How well do first-principles methods describe EuAgAs (P63/mmc)?

Volume
- calculated, SevenNet-0 (machine-learned potential): 24.25 Å³/atom
- calculated, DFT (PBE): 23.81 Å³/atom
- calculated, PET-OMat-S (machine-learned potential): 24.13 Å³/atom
- calculated, DFT (PBEsol): 22.25 Å³/atom
- calculated, CHGNet 0.3.0 (machine-learned potential): 23.95 Å³/atom
- calculated, DFT (r2SCAN): 23.66 Å³/atom
- measured: 23.86 Å³/atom (diffraction)

Lattice constant a
- calculated, DFT (PBEsol): 4.466 Å
- calculated, DFT (PBE): 4.545 Å
- measured: 4.516 Å (Ni2In type, single crystal, X-ray diffraction)

Lattice constant c
- calculated, DFT (PBEsol): 7.728 Å
- calculated, DFT (PBE): 7.981 Å
- measured: 8.107 Å

Density
- calculated, DFT (PBE): 7.75 g/cm³
- calculated, DFT (r2SCAN): 7.83 g/cm³
- calculated, DFT (PBEsol): 8.325 g/cm³
- measured: 7.76 g/cm³ (Ni2In type, single crystal, X-ray density, X-ray diffraction)

Net moment
- calculated, DFT (r2SCAN): 2.333 μB/atom
- calculated, DFT (PBE): 2.333 μB/atom
- calculated, hybrid DFT (HSE06): 2.333 μB/atom
- calculated, DFT (PBEsol): 2.331 μB/atom
- calculated, SOGGA11: 2.333 μB/atom
- measured: 2.25 μB (saturation moment per atom, single crystal, in a saturating field, along c, 2 K, dc magnetization at 9 T)
- measured: 2.217 μB (saturation moment per atom, single crystal, in a saturating field, in the basal plane, 2 K, dc magnetization at 9 T)